crystal & symmetry & system & method & remark & result & experiment \\
\hline
D024 TiPt₃ & P6₃/mmc & - & DFT (LDA) & - & density of states N(E) averaged over approximately EF ± 0.4 eV 0.539 states/eV per atom & - \\
BeTlCl₃ & C2/m & (001) slab, 10.5 Å thick & r²SCAN+SOC & doubtful: it includes the strain energy of another functional's geometry & surface energy 0.05 J/m2 & - \\
Ta₂Ru₃Co₃ & P-4m2 & - & mTASK & - & density of states N(E) averaged over approximately EF ± 0.4 eV 0.968 states/eV per atom & - \\
RbScS₂ & R-3m & - & TASK & - & theoretical Eg (direct) 3.434 eV & - \\
Pt4Ni & I4/m & - & DFT (LDA) & - & net spin moment 0.22 Bohr magnetons per atom & - \\
WSe₂ & P-6m2 & Ta(W) (site 1 of 3), 1 of 12 replaced & DD-PBE0 & - & theoretical maximum bandgap in the neighbourhood of the Fermi energy 0.924 eV; theoretical energy gap between occupied and unoccupied states 0.000 eV & WSe2 (P-6m2): optical gap = 1.65 eV (film, 1 layer, A exciton absorption peak) \\
In5GaP6 & C222 & neutral In vacancy (site 3 of 3), 24-atom cell, from the pure elements & DFT (PBEsol) & - & E_form 4.06 eV & - \\
Co₂N & - & (100)-cut slab, ca. 8 Å thick, outermost cobalt exchanged for iridium & DFT (PBEsol) & - & vacuum work function 5.29 eV & - \\
Sr3YPd8 & Cm & neutral Pd vacancy (site 1 of 4), 36-atom cell & EV93 & - & density of states N(E) averaged over approximately EF ± 0.4 eV 0.479 states/eV per atom & - \\
Ba₂Ga₃Sn₅ & P-4m2 & neutral V(Sn) (site 3 of 4), supercell of 30 atoms & HISS & - & density of states N(E) averaged over approximately EF ± 0.4 eV 0.352 states/eV per atom & - \\
Y₂Ir₄Ge₃Si & P-4m2 & - & DFT (PBEsol) & - & density of states N(E) averaged over approximately EF ± 0.4 eV 0.481 states/eV per atom & - \\
Fe₃Pd₅ & P4/mmm & (110) slab, 5.7 Å thick & HSEsol & - & net spin moment 1.49 Bohr magnetons per atom & - \\
SrBi₂O₆ & P-31m & neutral V(Bi), supercell of 27 atoms & WC & - & total spin magnetic moment of the cell 3 Bohr magnetons; maximum site-projected spin moment 0.534 Bohr magnetons & - \\
ordered Zr₀.₅Ti₀.₅N & P4mm & neutral V(N) (site 4 of 6), supercell of 48 atoms & HISS & - & density of states N(E) averaged over approximately EF ± 0.4 eV 0.331 states/eV per atom & - \\
Mg₂SiO₄ & Cmc2₁ & Sn(Mg) (4-fold site), 1 of 20 replaced & hybrid DFT (HSE06) & - & theoretical maximum bandgap in the neighbourhood of the Fermi energy 3.553 eV; theoretical energy gap between occupied and unoccupied states 3.553 eV & undoped Mg2SiO4 (forsterite, Pnma): band gap = 8.8 eV \\
Zr₅C₂N₃ & I4/mmm & neutral V(N) (site 2 of 2), supercell of 50 atoms & DFT (LDA) & - & density of states N(E) averaged over approximately EF ± 0.4 eV 0.288 states/eV per atom & - \\
ordered WS₀.₅Te₁.₅ & Pm & free-standing 2D crystal, 1-layer slab & DFT (LDA) & doubtful: the gap is so narrow that the bands may be crossed or inverted & theoretical Eg (direct) 0.048 eV & - \\
ZnSnAsSb & Cc & - & DFT (LDA) & doubtful: it includes the strain energy of another functional's geometry & ΔEf 0.00 eV atom⁻¹ & - \\
Ba₈Zn₃HgO₁₂ & P1 & - & MACE-MPA-0 (machine-learned potential) & - & ΔEf -2.21 eV atom⁻¹ & - \\
ordered Ta₀.₅Nb₀.₅W₃ & Imm2 & (010) slab, 11.2 Å thick & DFT (r2SCAN) & - & surface energy 3.32 J/m2 & - \\
Ni2InSn2 & - & (100) film, about 9 Å thick ({100} on the underlying tetragonal axes), with Si for the outermost Sn & DFT (r2SCAN) & - & vacuum work function 4.67 eV & - \\
MgCdSn₂O₆ & R3 & - & SevenNet-0 (machine-learned potential) & - & volume per atom 12.6 Å3/atom & - \\
ordered InP₀.₅As₀.₅ & P1 & neutral V(In) (site 4 of 4), supercell of 32 atoms & DFT (r2SCAN) & - & average outward breathing displacement of the defect's nearest neighbours -0.233 Å; maximum host-atom displacement 0.333 Å & - \\
CaY₂Te₃ & - & (010)-cut slab, ca. 9 Å thick, outermost calcium exchanged for strontium & rMS-RPBEl & - & vacuum work function 2.37 eV & - \\
LaZrNi2Ge2 & P-3m1 & neutral Ge vacancy, 24-atom cell & hybrid DFT (HSE06) & - & density of states N(E) averaged over approximately EF ± 0.4 eV 0.415 states/eV per atom & - \\
GdCuO2 & R-3m & - & DFT (PBEsol) & - & volume per atom 15.7 Å3/atom & - \\
Mo₂Ru₃Co₃ & Amm2 & neutral V(Mo) (site 1 of 2), 32-atom supercell, referenced to the pure elements & DFT (r2SCAN) & - & E_form 3.60 eV & - \\
YbPt2B & P6222 & - & DFT (r2SCAN) & - & volume per atom 16.1 Å3/atom & - \\
AlTiSiN & P6₃mc & (10-10) slab, 7.4 Å thick & DFT (LDA) & doubtful: a label or description may not fit the structure that was computed & vacuum work function 3.82 eV & - \\
CoB₂SnO₆ & R-3 & F(O), 1 of 18 replaced & r²SCAN0 & - & theoretical energy gap between occupied and unoccupied states 1.694 eV; total spin magnetic moment of the cell 8 Bohr magnetons; maximum site-projected spin moment 2.766 Bohr magnetons & - \\
Ag2Al & P21/m & - & hybrid DFT (HSE06) & - & density of states N(E) averaged over approximately EF ± 0.2 eV 0.209 states/eV per atom & - \\
CsKNH₅ & Cm & - & DFT (PBEsol) & - & ΔEf -0.29 eV atom⁻¹ & - \\